First-principles data

Task: estimate the PBEsol+U result for cubic CoPSe (P2₁3, #198).
Answer: mean atomic volume 14.1 Å^3/atom

Q: What does DFT-r2SCAN give for L12 Mn₃Ge?
A: The a-axis length is 3.783 Å, the crystal density is 7.282 g/cc, the mean nearest-neighbour (NN) spacing is 2.675 Å, the min. Mn–1NN distance is 2.675 Å and the d_max from Mn to its first coordination shell is 2.675 Å.
As measured, it has a = 3.802 Å (powder, X-ray Rietveld refinement).

Q: What does DFT-HSE06 give for trigonal Ge₃Si₂C (P3m1, #156) (remark: without LO-TO splitting)?
A: The highest-frequency Γ mode without LO–TO splitting is 762 1/cm.

Q: What does DFT-PBEsol give for monoclinic Mg₄S₂SeTe (Cm, #8)?
A: The mean atomic volume is 25.8 Å^3/atom.